Computed values

[r²SCAN] CsSnI3 [Pnma] (remark: it relaxed far from the starting structure): calculated minimum direct energy gap = 0.90 eV
[r2SCANh] Sr(OH)₂ [Pnma]: calculated minimum direct energy gap = 5.84 eV
[G0W0@r2SCAN, plus r2SCAN's shift by spin-orbit coupling] delta-CsPbI₃ [Pnma], after r2SCAN+rVV10 structural relaxation: calculated minimum direct energy gap = 3.33 eV
[QSGW] hexagonal perovskite Ba₅Nb₄O₁₅, structure from r2SCAN relaxation: calculated minimum direct energy gap = 5.44 eV; vs experimental value: smallest direct gap 3.9 eV (powder, diffuse reflectance)
[an optimally tuned hybrid with spin-orbit coupling] K₃B₆O₁₀Br [R3m], structure from r2SCAN relaxation: calculated minimum direct energy gap = 8.95 eV
[HSEsol] kyawthuite (BiSbO₄) [C2/c]: calculated minimum direct energy gap = 4.64 eV
[CAM-B3LYP] CsTmCdTe3 [Cmcm], on the r2SCAN+rVV10 structure (remark: 4f levels left out): calculated minimum direct energy gap = 4.79 eV; vs experimental value: band gap 2.01 eV (orthorhombic)
[GGA-PBEsol] Na2Ga2GeS6 [Fdd2]: calculated minimum direct energy gap = 2.66 eV; vs experimental value: band gap 3.1 eV (orthorhombic)
[HSE06+D3] Pb₃(B₃O₇)(NO₃) [Pnma]: calculated minimum direct energy gap = 4.57 eV
[GGA-PBEsol] Gd(NO₃)(OH)₂ [P2₁]: calculated minimum direct energy gap = 3.40 eV
[HSE] Cs₂Hg₃I₈ [Cm] (remark: it relaxed far from the starting structure): calculated minimum direct energy gap = 2.83 eV
[HSEsol] LiBaB9O15 [R-3c]: calculated minimum direct energy gap = 7.42 eV
[HSE06, corrected for spin-orbit coupling] CaTaO₂N [Pmc2₁]: calculated minimum direct energy gap = 2.78 eV; vs experimental value: CaTaO2N (perovskite, Pnma): optical gap 2.4 eV (powder, 298 K, diffuse reflectance onset)
[DD-RSH-CAM with spin-orbit coupling] Na₂SrGeS₄ [R3c], structure from r2SCAN relaxation: calculated minimum direct energy gap = 4.84 eV; vs experimental value: band gap 3.8 eV (powder, optical absorption edge)
[r2SCANh] M'-YTaO4 [P2/c], on the r2SCAN structure: calculated minimum direct energy gap = 5.87 eV; vs experimental value: YTaO4 (C2/c): optical gap 5.0 eV (single crystal, absorption edge from Tauc plots of polarized transmittance)
[r2SCAN0] BaPd(IO₃)₄ [P1]: calculated minimum direct energy gap = 5.06 eV; vs experimental value: band gap 1.97 eV (UV-vis diffuse reflectance)
[PBE0] AlO(OH) [Pmn2₁]: calculated minimum direct energy gap = 8.63 eV
[LC-ωPBE] ilmenite CoTiO₃, geometry: r2SCAN+U: calculated minimum direct energy gap = 9.22 eV
[G0W0@PBE] K₂Hg₃Sn₂S₈ [Aea2], after r2SCAN+rVV10 structural relaxation: calculated minimum direct energy gap = 2.95 eV
[revPBE+D3] PbVO₂(SeO₃)F [Pbca]: calculated minimum direct energy gap = 2.74 eV
[B3LYP] BGO (Bi₄Ge₃O₁₂), structure from r2SCAN relaxation: calculated minimum direct energy gap = 5.38 eV; vs experimental value: band gap 4.1 eV (eulytite, 298 K, approximate value)
[GGA-PBE] HoN [Fm3̄m] (remark: 4f levels left out): calculated minimum direct energy gap = 0.48 eV; vs experimental value: HoN (Fm-3m): smallest direct gap 1.48 eV (film, optical spectroscopy)
[B3LYP] NaAsS2 [P21/c], on the r2SCAN structure (remark: it relaxed far from the starting structure): calculated minimum direct energy gap = 2.47 eV; vs experimental value: band gap 2.23 eV
[HSE] Cs₃Sb₂Br₉ [P3̄m1]: calculated minimum direct energy gap = 2.59 eV; vs experimental value: optical gap 2.3 eV (powder)